First-principles data

Q: What does DFT-r2SCAN give for zinc-blende indium monophosphide (F$\bar{4}$3m)?
A: The volume is 25.8 Å³ per atom.
Experiment gives InP (F-43m) a volume of 25.41 Å³/atom (diffraction).

Task: estimate the Boltzmann equation in the hybrid HSE06 result for MnWO4 (P2/c) (temperature: 300).
Answer: mean width of the phonons, as a share of their frequency, at 300 K by the Boltzmann equation in HSE06 2.21 % and share of the lattice thermal conductivity that is tunnelling between modes at 300 K by the Boltzmann equation in HSE06 7.06 %

Q: What does DFT-r2SCAN give for LaAgO3 (Pnma)?
A: The formation energy is -1.94 eV per atom.

Q: What does DFT-r2SCAN give for NaHf3N4 (Pm-3m)?
A: The net magnetic moment is 0.00 μB per atom.

Task: estimate the r2SCAN+U result for Ni$_2$Mn$_3$O$_8$ (Pmn2$_1$).
Answer: largest atomic moment 2.61 μB, magnetisation 0.45 T and lead of parallel spins over the best other order -45 meV per magnetic atom

Task: estimate the DFT-HSE06 result for Tm5Pt2Te2 (Cmce) (remark: 4f levels left out).
Answer: calculated band gap 0.00 eV

Task: estimate the DFT-r2SCAN result for Hg$_2$SnSiAs$_4$ (I$\bar{4}$).
Answer: Debye mean of the sound speeds 2.30 km/s, highest sound speed in any direction 4.09 km/s, lowest sound speed in any direction 1.63 km/s, acoustic impedance of a polycrystal 25.7 MRayl and least lattice thermal conductivity at 300 K by Cahill's model 0.48 W/(m K)

Task: estimate the DFT-r2SCAN result for ZnBe3O4 (I-42m).
Answer: density 4.08 g/cm³, energy above competing phases 82 meV/atom and cohesive energy 5.57 eV/atom